DFT results

## MgCuPtZn3 (Amm2)
DFT-HSE06 results
volume: 16 Å³/atom

## RbMgInF4 (I4mm)
SevenNet-l3i5 (machine-learned potential) results
remark: without LO-TO splitting
highest zone-center phonon: 441 cm-1

## Ba2Sr2P2O (I4/mmm, #139), +2% biaxial strain in the (001) plane
DFT-r2SCAN results
calculated smallest direct gap: 0.984 eV

## SnGe5 (Imm2), +3% biaxial strain in the (010) plane
GFN1-xTB (tight binding) results
lowest optical phonon at the zone centre (negative if imaginary): 56.39 cm⁻¹

## Cs2MgI2Br2 (I4/mmm)
vdW-DF-C09 results
electron effective mass: 0.38 m_e

## Sr2NiAu3Zn4 (Amm2)
AM05 results
density of states within about 0.4 eV of the Fermi level: 0.471 states/eV per atom
energy of mixing from SrAu2Zn2 and SrNi2Zn2 in the I4/mmm structure: -8.614 meV/atom

## Ta4WCr (P4/mmm, #123)
MS1 results
density of states within about 0.4 eV of the Fermi level: 0.991 states/eV per atom

## La2CCl (R-3m, #166)
DFT-r2SCAN results
lattice constant a: 3.867 Å
lattice constant c: 21.94 Å
density: 5.702 g/cm³
mean distance to the nearest neighbour: 2.775 Å
lab value: a = 3.878, c = 21.691 Å (diffraction)

## Hf2CoN (Cmcm)
PET-OMat-S (machine-learned potential) results
formation energy: -1.0 eV/atom

## GaAl3BAs5 (R3m), -2.25% biaxial strain in the (0001) plane, other dimensions held
DFT-HSE06 results
remark: without LO-TO splitting
highest zone-center phonon: 668 cm-1

## ScInAl2N4 (Cm, #8)
DFT-PBEsol results
formation energy: -1.0 eV/atom

## MgTiCuIn (P4mm, #99)
SG4 results
formation energy: -0.1 eV/atom

## KAg2SbSe4 (I-42m), +0.5% biaxial strain in the (100) plane
DFT-HSE06 results
calculated smallest direct gap: 1.846 eV
energy relative to the unstrained cell: 0.090 meV/atom
mean in-plane stress, positive in tension: 0.113 GPa

## Al2SnSi3O11 (P1, #1)
HSE06+D3(BJ) results
electron effective mass: 0.68 m_e

## LaCuP (P63/mmc, #194)
DFT (LDA) results
calculated band gap: 0.0 eV

## Al3InO4 (Amm2, #38)
PBEsol+D3(BJ)-ATM results
remark: doubtful: the cell and its end members may not have kept one structure
energy of mixing from InO and AlO in the I4/mmm structure: -22.31 meV/atom